Calculated properties

r2SCAN+D3(BJ) gives Ca4AsSbO in I4mm (remark: without LO-TO splitting) a highest zone-center phonon frequency of 396 cm-1.

r2SCAN+D3(BJ) gives Sr4Ti3O10 in I4/mmm (+0.5% biaxial strain in the (001) plane) an energy relative to the unstrained cell of 0.660 meV/atom and a mean in-plane stress, positive in tension of 1.676 GPa.

r2SCAN meta-GGA predicts that Fe2P-type Pt2Ge in P-62m has a density of states within about 0.2 eV of the Fermi level of 0.202 states/eV per atom.

r2SCAN+SOC predicts that NbB3 in R-3m (on the lattice of MoB3) has a density of states within about 0.2 eV of the Fermi level of 0.374 states/eV per atom.

PET-MAD-S 1.6 (machine-learned potential) predicts that RhSn2 in Fm-3m (+2% biaxial strain in the (001) plane) has a volume of 22 Å³/atom. As measured, unstrained RhSn2 (I4/mcm) has a volume of 19.25 Å³/atom (diffraction).

rigid-ion Morse (force field) predicts that MgZnO2 in P3m1 (+2% biaxial strain in the (0001) plane) has an energy relative to the unstrained cell of 3.564 meV/atom and a mean in-plane stress, positive in tension of 2.019 GPa.

r2SCAN meta-GGA predicts that Rb2NaAsF6 in Fm-3m (remark: without LO-TO splitting) has a highest zone-center phonon frequency of 486 cm-1.

r2SCAN meta-GGA gives WAlO4 in P2_1/c a formation energy of -2.6 eV/atom.

HSE06 hybrid DFT predicts that beta-SrGeP2O8 has a formation energy of -2.5 eV/atom.

r2SCAN+SOC predicts that BaCu4Sb2 in Cmmm has a calculated band gap of 0.0 eV.

rVV10 gives LaCdSi in Cmcm a density of states within about 0.4 eV of the Fermi level of 0.635 states/eV per atom.

r2SCAN meta-GGA gives La6AsP3Se2 in C2 (+2.4% biaxial strain in the (100) plane, other dimensions held) a density of states within about 0.4 eV of the Fermi level of 0.357 states/eV per atom, an energy relative to the unstrained cell of 16.47 meV/atom and a mean in-plane stress, positive in tension of 3.683 GPa.

r2SCAN-L predicts that LaAg2GeSi in I4mm (+2.4% biaxial strain in the (001) plane) has a calculated band gap of 0.0 eV.

N12 predicts that TiPtZn in P4/nmm has a volume of 15 Å³/atom.

DFT (PBEsol) gives Ni2AuGa in Cmmm a lowest optical phonon at the zone centre (negative if imaginary) of 38.37 cm⁻¹.

HSE06 hybrid DFT predicts that Zr4GaO2S in P-6m2 has a volume of 15 Å³/atom.

rSCAN predicts that MgIrZn in I4mm has a density of states within about 0.2 eV of the Fermi level of 0.240 states/eV per atom and a mean Fermi velocity of 8.003 10⁵ m/s.

optB88-vdW predicts that Zr2CdN in Cmcm has a density of states within about 0.2 eV of the Fermi level of 0.565 states/eV per atom.

r2SCAN meta-GGA gives CaPb2SnTe4 in P4/mmm (+1.2% biaxial strain in the (001) plane) an energy relative to the unstrained cell of 3.445 meV/atom and a mean in-plane stress, positive in tension of 1.313 GPa.

PET-OMat-S (machine-learned potential) gives Cd3Sc3As3SeS2 in Cm a volume of 28 Å³/atom.

SCAN+rVV10 predicts that K2PtP2 in Cmcm has a volume of 26 Å³/atom.

r2SCAN meta-GGA gives Mg3Zn3S5Se in P3m1 a volume of 22 Å³/atom.

DFT (PBEsol) gives Mg2CdZnO4 in P4mm a volume of 11 Å³/atom.

DFT (PBEsol) gives TiAg3 in P63/mmc (-1% biaxial strain in the (0001) plane) a lattice constant a of 5.716 Å, a lattice constant c of 4.649 Å, a density of 9.380 g/cm³, a mean distance to the nearest neighbour of 2.842 Å, a shortest distance from Ag to its first shell of neighbours of 2.841 Å and a longest distance from Ag to its first shell of neighbours of 2.874 Å.

AK13 gives Ga3BP3Sb in Amm2 a mean electronic relative permittivity of 9.565 and a long-wavelength refractive index (mean over directions) of 3.093.

r2SCAN+SOC predicts that AlNi2 in I4/mmm has a density of states within about 0.2 eV of the Fermi level of 0.622 states/eV per atom and a mean Fermi velocity of 3.810 10⁵ m/s.

HSE06 hybrid DFT gives Y3GaO in Pm-3m a calculated band gap of 0.0 eV.

PET-OMAD-S (machine-learned potential) predicts that Ta3Zr3CN2 in P3m1 has a formation energy of -1.0 eV/atom.

DFT (PBEsol) gives In4AsBi3 in Pmm2 a shear modulus (Hill average) of 15.71 GPa, a Young's modulus (Hill average) of 41.60 GPa, a highest zone-centre vibration of the computed cell of 192.2 cm⁻¹, a Poisson's ratio (Hill average) of 0.324, a longitudinal speed of sound in a polycrystal of 2.970 km/s and a transverse speed of sound in a polycrystal of 1.516 km/s.

r2SCAN+D4 gives K3H2F in I4/mmm a volume of 21 Å³/atom.

AK13 predicts that ScAlWO6 in P312 has a mean electron effective mass of 1.66 m_e.

HSE06 hybrid DFT predicts that Al7As5Sb2 in R3m (at 1.5 GPa) has a volume of 24 Å³/atom.